Compound & Symmetry & System & measured & Method & Remark & Result \\
\hline
tetragonal TaRhAu & I4mm, no. 107 & - & - & PBEsol+DMFT & - & maximum PM-phase persistent d-shell moment 0.037 μ_B; highest instantaneous on-site magnetic moment of the d electrons 1.226 μ_B; mass enhancement factor 1.038 \\
rhombohedral RbBrF2 & R-3m, no. 166 & - & - & SOGGA & - & single-crystal elastic constant C44 -1.12 GPa \\
tetragonal MnFeAl & I4mm, no. 107 & - & - & SevenNet-l3i5 (machine-learned potential) & doubtful: it relaxed to a cell whose proportions differ from the given one's by over 8% & G_VRH 67.89 GPa; Young's modulus (Voigt–Reuss–Hill average) 170.7 GPa; single-crystal elastic constant C11 178.5 GPa; single-crystal elastic constant C12 73.18 GPa; single-crystal elastic constant C13 100.8 GPa; single-crystal elastic constant C33 146.5 GPa \\
orthorhombic CH4N2Se & P2_12_12, no. 18 & at 1 GPa & - & HSE06+D3 & doubtful: two programs disagree under rVV10 & lattice parameter a 3.956 Å; lattice constant b 7.859 Å; relative volume change -8.508 % \\
Ta4Mo & R-3m & - & - & DFT-HSE06 & - & single-crystal elastic constant C33 355.0 GPa; single-crystal elastic constant C44 89.59 GPa; ν_VRH 0.342; longitudinal wave velocity of the polycrystalline aggregate 4.538 km s⁻¹; transverse wave speed c_T in a polycrystalline solid 2.226 km s⁻¹; Debye temperature derived from elastic moduli 286.9 K \\
rhombohedral ordered Mg0.25Cd0.5Zn0.25Te & R3m, no. 160 & - & - & DFT-HSE06 & - & calculated minimum direct band gap 1.820 eV \\
rhombohedral MoAlO2 & R-3m, no. 166 & - & - & DFT-PBEsol & - & formation enthalpy -1.66 eV/atom \\
orthorhombic MnCo2Ni4Pt & Fmm2, no. 42 & - & - & PBEsol+DMFT & - & maximum PM-phase persistent d-shell moment 3.638 μ_B; highest instantaneous on-site magnetic moment of the d electrons 3.781 μ_B \\
CuNiAl & P3m1 & - & - & PET-OMat-S (machine-learned potential) & without LO-TO splitting & ω_max(Γ) 375 cm^-1 \\
tetragonal Ni5GeAs & P4/mmm, no. 123 & - & - & RPA@r²SCAN & - & formation enthalpy -0.21 eV/atom \\
cubic GeFe2O4 & Fd-3m, no. 227 & -3% biaxial strain in the (111) plane & unstrained GeFe2O4 (Fd-3m): volume 10.63 Å³/atom (diffraction) & DFT-r2SCAN & - & V/N 10.3 Å^3/atom \\
hexagonal ZrTiSi & P-62m, no. 189 & - & - & SevenNet-l3i5 (machine-learned potential) & - & G_VRH 46.34 GPa; Young's modulus (Voigt–Reuss–Hill average) 124.4 GPa; single-crystal elastic constant C11 187.8 GPa; single-crystal elastic constant C12 106.2 GPa; single-crystal elastic constant C13 109.6 GPa; single-crystal elastic constant C33 159.6 GPa \\
orthorhombic Ag2PdO2 & Immm, no. 71 & +2% biaxial strain in the (010) plane, other dimensions held & - & DFT-r2SCAN & without LO-TO splitting & ω_max(Γ) 470 cm^-1 \\
orthorhombic Hf2RuPt & Pmmm, no. 47 & - & - & DFT-r2SCAN & - & calculated band gap E_g 0.00 eV \\
Ga3Al5PAs7 & R3m & - & - & MVS & - & electron effective mass m* 0.34 m_0 \\
triclinic C16H14IN3S2 & P1, no. 1 & at 3 GPa & - & r²SCAN+D3(BJ) & - & maximum first-shell bond length around hydrogen 1.089 Å; relative volume change -14.58 % \\
hexagonal Ni5Cu & P-6m2, no. 187 & - & - & PBEsol+DMFT & - & maximum PM-phase persistent d-shell moment 0.327 μ_B; highest instantaneous on-site magnetic moment of the d electrons 1.040 μ_B; mass enhancement factor 2.257 \\
orthorhombic BaLaGe2 & Cmcm, no. 63 & - & - & DFT-r2SCAN & - & formation enthalpy -0.81 eV/atom \\
orthorhombic LaAuZn & Pnma, no. 62 & on the lattice of CaAuZn & - & DFT-HSE06 & - & N(E) within ~0.4 eV of E_F 0.513 states/eV per atom \\
orthorhombic Cs2GeF2Br2Cl2 & Fmmm, no. 69 & - & - & DFT-PBEsol & - & V/N 29.6 Å^3/atom \\
orthorhombic LaTaO4 & Cmc2_1, no. 36 & +3% uniaxial strain along [100], other dimensions held & - & DFT-HSE06 & - & calculated band gap E_g 4.66 eV \\
orthorhombic ordered Sr2Cu3Al0.5Ga0.5 & Fmm2, no. 42 & on the lattice of Sr4Au6AlGa & - & DFT-r2SCAN & - & calculated band gap E_g 0.00 eV \\
trigonal Pb3Ag2Zn2P4 & P-3m1, no. 164 & - & - & PET-OMat-S (machine-learned potential) & - & V/N 22.3 Å^3/atom \\
C40 TiSi2 & P6_222, no. 180 & +0.5% uniaxial strain along [1-100] & TiSi2 (P6422): a = 4.69, c = 6.49 Å (film, Bragg-Brentano X-ray diffraction); unstrained TiSi2 (Fddd): density 4.07 g/cm³ & DFT-r2SCAN & - & lattice parameter a 4.722 Å; c-axis length 6.559 Å; density 4.104 g/cm³; average nearest-neighbor distance 2.564 Å; d_min(Ti–first shell) 2.585 Å; maximum first-shell bond length around titanium 2.773 Å \\